First-principles data

| compound | symmetry | system | theory | remark | computed band gap [eV] | measured |
|---|---|---|---|---|---|---|
| NbSe | P-6m2 | - | hybrid DFT (HSE06) | - | 0.00 | - |
| Al6IrRhW4 | P-3m1, no. 164 | - | vdW-DF-cx | - | 0.00 | - |
| VRh7 | P-6m2 | on the lattice of VCo7 | r2SCAN+rVV10 | - | 0.00 | - |
| La8Bi2Te4SeS | C2/m | - | DFT-PBEsol | - | 0.00 | - |
| Ag5AlZn2 | I4/mmm, no. 139 | fixed MgAg5Zn2 cell | DFT (r2SCAN) | - | 0.00 | - |
| C4Hf2NbSi | P3m1, no. 156 | - | hybrid DFT (HSE06) | - | 0.00 | - |
| Cd5Sr | F-43m, no. 216 | - | hybrid DFT (HSE06) | - | 0.00 | - |
| Cr4SiV3 | Pmmm, no. 47 | - | DFT (LDA) | - | 0.00 | - |
| BC3V3 | Imm2, no. 44 | - | BEEF-vdW | - | 0.00 | - |
| Co2MgZr | Fm-3m, no. 225 | +4.5% (110) biaxial strain, out-of-plane dimension fixed | DFT-PBEsol | - | 0.00 | - |
| CdPd | Pm-3m, no. 221 | - | MS1 | - | 0.00 | - |
| CsNbO4Rb2 | I-42m, no. 121 | strained +1.5% in shear between [001] and [100] | evGW0@r2SCAN | - | 5.47 | - |
| C3NbTaV2 | R3m, no. 160 | - | hybrid DFT (HSE06) | - | 0.00 | - |
| BiIn2LuTe4 | P2/m, no. 10 | fixed LaIn2BiTe4 cell | rSCAN | doubtful: the gap is so narrow that the bands may be crossed or inverted | 0.02 | - |
| YFe2 | Fd-3m | - | MS-B86bl | - | 0.00 | - |
| C4H24Cl2N8NiO8S4 | P-1, no. 2 | - | revPBE0 | - | 5.83 | - |
| B2 AlPd | Pm-3m, no. 221 | fixed PdGa cell | DFT (r2SCAN) | - | 0.00 | - |
| Pd7Pb | Fm-3m | - | hybrid DFT (HSE06) | - | 0.00 | - |
| ordered InAs0.375Sb0.625 | C222, no. 21 | - | DFT-PBEsol | - | 0.00 | - |
| N | Cmcm, no. 63 | under 3 GPa pressure | GW (G0W0 from HSE06) | - | 12.81 | N2 (Pa-3): optical gap = 8.5 eV (film, 6 K, VUV absorption) |
| CsKLiSb | P2_1/m, no. 11 | fixed CsRbLiSb cell | hybrid DFT (HSE06) | - | 1.50 | - |
| HfPtS6Zr | Cm, no. 8 | - | rVV10 | - | 0.99 | - |
| Nb2MoReSe8 | P3m1 | -3% biaxial strain in the (0001) plane | hybrid DFT (HSE06) | - | 0.00 | - |
| Ga2InNi6 | C2/m, no. 12 | - | hybrid DFT (HSE06) | - | 0.00 | - |